Computed values

B2 cesium iodide | LDA (remark: without LO-TO splitting) | maximum zone-center phonon frequency (no LO-TO splitting): 69 cm^-1 [measured: highest zone-centre phonon 63.71 cm⁻¹ (measured phonon dispersion)]
Mo2RhPt in Pmmm | PET-OMAD-S (machine-learned potential) (remark: without LO-TO splitting) | maximum zone-center phonon frequency (no LO-TO splitting): 219 cm^-1
AuAs in P4/nmm | rVV10 (remark: without LO-TO splitting) | maximum zone-center phonon frequency (no LO-TO splitting): 151 cm^-1
K3F2Br in Immm | r²SCAN (remark: without LO-TO splitting) | maximum zone-center phonon frequency (no LO-TO splitting): 234 cm^-1
Sr3Ga2SnGe in Imm2 | SevenNet-l3i5 (machine-learned potential) (remark: without LO-TO splitting) | maximum zone-center phonon frequency (no LO-TO splitting): 209 cm^-1
Ba3Bi2 in P-3m1 | r²SCAN (remark: without LO-TO splitting) | maximum zone-center phonon frequency (no LO-TO splitting): 95 cm^-1
Zn4STe3 in P3m1 | GGA-PBEsol (remark: without LO-TO splitting) | maximum zone-center phonon frequency (no LO-TO splitting): 304 cm^-1
Sn4SSeTe2 in R-3m, under 1.5 GPa | PET-OMat-S (machine-learned potential) (remark: without LO-TO splitting) | maximum zone-center phonon frequency (no LO-TO splitting): 191 cm^-1
Mg2Si2PSbAs2 in C2, +3% equibiaxial strain in (001), other strain components zero | GGA-PBEsol (remark: without LO-TO splitting) | maximum zone-center phonon frequency (no LO-TO splitting): 411 cm^-1
VRuIrGa in F-43m, under 1.5 GPa | MACE-MPA-0 (machine-learned potential) (remark: without LO-TO splitting) | maximum zone-center phonon frequency (no LO-TO splitting): 227 cm^-1
InGa4P5 in I-4m2 | GGA-PBEsol (remark: without LO-TO splitting) | maximum zone-center phonon frequency (no LO-TO splitting): 374 cm^-1
Pd3In in Pm-3m, +2% [001] uniaxial strain | LDA (remark: without LO-TO splitting) | maximum zone-center phonon frequency (no LO-TO splitting): 214 cm^-1
Ag3Zn in I4/mmm | PET-OMat-S (machine-learned potential) (remark: without LO-TO splitting) | maximum zone-center phonon frequency (no LO-TO splitting): 156 cm^-1
Li2MgHgAs2 in P-4m2 | SOGGA (remark: without LO-TO splitting) | maximum zone-center phonon frequency (no LO-TO splitting): 368 cm^-1
MgBeZn2S4 in R3m | r²SCAN (remark: without LO-TO splitting) | maximum zone-center phonon frequency (no LO-TO splitting): 602 cm^-1
Cd2MgS3 in P6_3mc | HSE (remark: without LO-TO splitting) | maximum zone-center phonon frequency (no LO-TO splitting): 386 cm^-1
zircon-type yttrium orthovanadate, +3% [001]/[100] shear strain | HSE (remark: without LO-TO splitting) | maximum zone-center phonon frequency (no LO-TO splitting): 940 cm^-1 [measured: unstrained YVO4 (I41/amd): highest zone-centre phonon 892 cm⁻¹ (Raman scattering)]
GaAl4P5 in I-4 | PET-OMAD-S+D3(BJ) (machine-learned potential) (remark: without LO-TO splitting) | maximum zone-center phonon frequency (no LO-TO splitting): 446 cm^-1
Hf4PbSiAs6 in I-42m | PET-OMat-S (machine-learned potential) (remark: without LO-TO splitting) | maximum zone-center phonon frequency (no LO-TO splitting): 253 cm^-1
Ti4WNi3 in P4/mmm | GGA-PBEsol (remark: without LO-TO splitting) | maximum zone-center phonon frequency (no LO-TO splitting): 322 cm^-1
Na2PbI4 in Cmmm | GGA-PBEsol (remark: without LO-TO splitting) | maximum zone-center phonon frequency (no LO-TO splitting): 156 cm^-1
FeCoB2 in Imm2 | HSE (remark: doubtful: a missing or small moment may come from starting with too little spin, or none; without LO-TO splitting) | maximum zone-center phonon frequency (no LO-TO splitting): 861 cm^-1
Y2PSb in P4/mmm | GGA-PBEsol (remark: without LO-TO splitting) | maximum zone-center phonon frequency (no LO-TO splitting): 222 cm^-1
KAgZnSeS in P-1 | PET-MAD-S 1.6 (machine-learned potential) (remark: without LO-TO splitting) | maximum zone-center phonon frequency (no LO-TO splitting): 314 cm^-1
RuPtO4 in Cmmm, at 2 GPa | GGA-PBEsol (remark: without LO-TO splitting) | maximum zone-center phonon frequency (no LO-TO splitting): 735 cm^-1
Si5C3 in R3m, -1% uniaxial strain along [0001] | GGA-PBEsol (remark: without LO-TO splitting) | maximum zone-center phonon frequency (no LO-TO splitting): 861 cm^-1
RuCoNi2Si8 in P4/mmm | GGA-PBEsol (remark: without LO-TO splitting) | maximum zone-center phonon frequency (no LO-TO splitting): 442 cm^-1
Cd4Hg2S4TeSe in P1, biaxial ε_∥ = +3%, (001) plane | GGA-PBEsol (remark: without LO-TO splitting) | maximum zone-center phonon frequency (no LO-TO splitting): 269 cm^-1
CuAu-type NbIr, -1% [100] uniaxial strain | r²SCAN (remark: without LO-TO splitting) | maximum zone-center phonon frequency (no LO-TO splitting): 207 cm^-1
NaBHfO4 in I-4 | HSE (remark: doubtful; without LO-TO splitting) | maximum zone-center phonon frequency (no LO-TO splitting): 961 cm^-1
CsCl-type MnPd, biaxial ε_∥ = -1.2%, (001) plane | MACE-MPA-0 (machine-learned potential) (remark: not the ground state; without LO-TO splitting) | maximum zone-center phonon frequency (no LO-TO splitting): 189 cm^-1
PbGe2SSeTe in I4mm | GGA-PBEsol (remark: without LO-TO splitting) | maximum zone-center phonon frequency (no LO-TO splitting): 222 cm^-1